First-principles data

Calculations on GaAl5P6 in No. 12 with DFT (LDA) yield a calculated band gap of 0.00 eV.
Calculations on a sheet of Ge2SbAlSe5 in P3m1 (2 layers) with DFT (r2SCAN) yield a calculated band gap of 0.00 eV.
Calculations on Ca3NSb in No. 221 with HSE06+D3(BJ) yield a calculated band gap of 1.08 eV.
Calculations on Si3GeN4O2 in No. 1 with HSE06@PBE yield a calculated band gap of 5.63 eV.
Calculations on a (0001) film of Pb (about 12 Å thick, with Cd for the outermost Pb) with DFT (PBEsol) yield a calculated band gap of 0.00 eV.
With hybrid DFT (HSE06), we obtain for the (010) face of ScTaO4 (scandium tantalate) in No. 2 (15.3 Å thick film) a calculated band gap of 3.39 eV.
Calculations on CsAlSO in No. 74 with hybrid DFT (HSE06) yield a calculated band gap of 4.14 eV.
With DFT (PBEsol), we obtain for a (11-20)-oriented CoPd surface in No. 166 (6.6 Å thick film) a calculated band gap of 0.00 eV. Experimentally, bulk Pd0.5Co0.5 (alloy) has a band gap of 0 eV (metallic, no gap).
Calculations on Ga2AlP3 in No. 156 with PBE+D3 yield a calculated band gap of 1.64 eV.
Calculations on a (001)-oriented rutile tin dioxide surface (8.0 Å thick film) with HSE06@PBE yield a calculated band gap of 2.16 eV. Experimentally, bulk SnO2 (P42/mnm) has a band gap of 3.6 eV (300 K, optical).
With DFT (PBEsol), we obtain for a (11-20)-oriented AuAg surface in No. 187 (8.6 Å thick film) a calculated band gap of 0.00 eV.
With PBE+D3(BJ), we obtain for a (010)-oriented GeSiN2O surface in No. 8 (7.5 Å thick film) a calculated band gap of 1.39 eV.
With r²SCAN+rVV10, we obtain for a (001)-oriented MoPt2-type VPt2 surface in No. 71 (4.2 Å thick film) a calculated band gap of 0.00 eV.
With hybrid DFT (HSE06), we obtain for Au2HgSiTe4 in No. 121 a calculated band gap of 0.00 eV.
Calculations on La2MnGa6 in Fm-3m with PW91 yield a calculated band gap of 0.00 eV.
With DFT (LDA), we obtain for Ru3TiAl2 in No. 164 a calculated band gap of 0.00 eV.